First-principles data

r²SCAN+rVV10 predicts that Fm-3m CaF2(110) on P63mc AlN(11-20) has a work of separation of 1.32 J/m², a shortest distance across of 1.77 Å and an interface dipole of -2.21 eV.
r²SCAN+rVV10 gives a film of Au (111) on rhombohedral Ga<sub>2</sub>O<sub>3</sub> (0001) a shortest distance across of 2.69 Å and an interface dipole of -0.231 eV.
HSE06 + SOC predicts that the SiGe (Ge content 40.625%)/Si interface, pseudomorphic on Si(110) has an electron barrier from the first layer into the second of -0.0952 eV, a hole barrier from the first layer into the second of 0.445 eV, a calculated first layer's gap of 0.772 eV and a calculated second layer's gap of 1.12 eV.
r²SCAN+rVV10 gives Pnma TiSi(210) on Fd-3m C(100), fit 2 a shortest distance across of 1.96 Å and an interface dipole of -1.20 eV.
r²SCAN+rVV10 with HSE06 band edges predicts that P63/mmc BN(0001) on R-3m RbNdSe2(0001) (remark: 4f levels left out) has a valence offset (film less substrate) of -4.36 eV and a conduction offset (film less substrate) of -1.35 eV.
r²SCAN+rVV10 predicts that a film of Au (111) on hexagonal Si<sub>3</sub>N<sub>4</sub> (10-10) (remark: this method failed a lab check: work of separation) has a work of separation of 1.66 J/m².
r²SCAN+rVV10 gives a film of BeTe (110) on Nb<sub>2</sub>O<sub>5</sub> (100) a work of separation of 0.548 J/m², a shortest distance across of 1.53 Å and an interface dipole of 0.419 eV.
r²SCAN+rVV10 with HSE06 band edges gives monolayer ZrSSe stacked on monolayer PtSSe an electron barrier from the lower sheet into the upper of -0.989 eV.
HSE06 + SOC gives ZnTe/MgS on Zn0.03Cd0.97S(001) an electron barrier from the first layer into the second of -0.242 eV, a hole barrier from the first layer into the second of 2.54 eV, a calculated first layer's gap of 2.02 eV and a calculated second layer's gap of 4.32 eV.
r²SCAN+rVV10 with HSE06 band edges predicts that SiO<sub>2</sub> (101) [P4<sub>1</sub>2<sub>1</sub>2]/MoSe<sub>2</sub> (0001) has a valence offset (film less substrate) of -4.24 eV and a conduction offset (film less substrate) of 1.91 eV.
r²SCAN+rVV10 with HSE06 band edges gives BaO (100)/orthorhombic perovskite BaTiO<sub>3</sub> (100), coincidence cell 3 a valence offset (film less substrate) of 0.0431 eV and a conduction offset (film less substrate) of -0.245 eV.
r²SCAN+rVV10 with HSE06 band edges predicts that C2/m HgCdO2(11-1) on P3221 SiO2(01-11) has a valence offset (film less substrate) of 2.17 eV and a conduction offset (film less substrate) of -3.84 eV.
r²SCAN+rVV10 predicts that a film of Pt (110) on HgF<sub>2</sub> (110) (remark: this method failed a lab check: work of separation) has a work of separation of 1.70 J/m².
r²SCAN gives HfW/amorphous SiO<sub>2</sub> (remark: a learned potential made the glass) an effective work function of 3.89 eV, a work function of the parted electrode of 3.42 eV and a unrelaxed work of separation of 2.94 J/m².
r²SCAN+rVV10 predicts that a film of SrTiO<sub>3</sub> (100) on Cu<sub>2</sub>HgGeS<sub>4</sub> (001) has a work of separation of 0.867 J/m², a shortest distance across of 1.93 Å and an interface dipole of 0.123 eV.
HSE gives In4GaN5 (P21) a calculated least direct gap of 1.05 eV and a calculated band gap with spin-orbit coupling of 1.05 eV. In experiments on Ga0.2In0.8N (alloy, P63mc), the band gap is 0.98 eV (film, 10 K, photoluminescence).
r²SCAN+rVV10 with HSE06 band edges gives Pm-3m TiRu(100) on P42/nmc ZrO2(001), fit 4 (remark: this method failed a lab check: a barrier's change between two metals on one substrate) an electron barrier of 1.22 eV and a hole barrier of 4.47 eV.
r²SCAN+rVV10 predicts that a film of Co<sub>2</sub>FeAl (110) on LaGaO<sub>3</sub> (001), coincidence cell 2 (remark: this method failed a lab check: work of separation) has a work of separation of 1.59 J/m².
r²SCAN+rVV10 predicts that P42/mnm TiO2(100) on P42/mnm SnO2(101) has a work of separation of 2.57 J/m², a shortest distance across of 2.00 Å and an interface dipole of 0.213 eV.
r²SCAN predicts that orthorhombic ZrNi<sub>2</sub>RuBe<sub>2</sub>(131) (#65) (no spin) has a work function of 4.47 eV.
r²SCAN+rVV10 with HSE06 band edges predicts that ZnGa<sub>2</sub>O<sub>4</sub> (110) contacted by SrMg (110) (remark: this method failed a lab check: a barrier's change between two metals on one substrate) has an electron barrier of 0.0825 eV and a hole barrier of 4.34 eV.
r²SCAN+rVV10 predicts that Ir(001) on TiO2(101) (rutile structure) (remark: this method failed a lab check: a work of adhesion's change between two substrates) has a work of separation of 2.13 J/m², a work of adhesion (at most twice the metal's surface energy) of 2.13 J/m² and a contact angle of 114 degrees.
r²SCAN+rVV10 predicts that a film of SnO<sub>2</sub> (100) on Rb<sub>2</sub>PtS<sub>2</sub> (001) has a work of separation of 0.713 J/m², a shortest distance across of 2.72 Å and an interface dipole of 3.91 eV.
r²SCAN+rVV10 with HSE06 band edges gives LiI (100)/ZnTe (100) a valence offset (film less substrate) of -1.67 eV and a conduction offset (film less substrate) of 1.26 eV.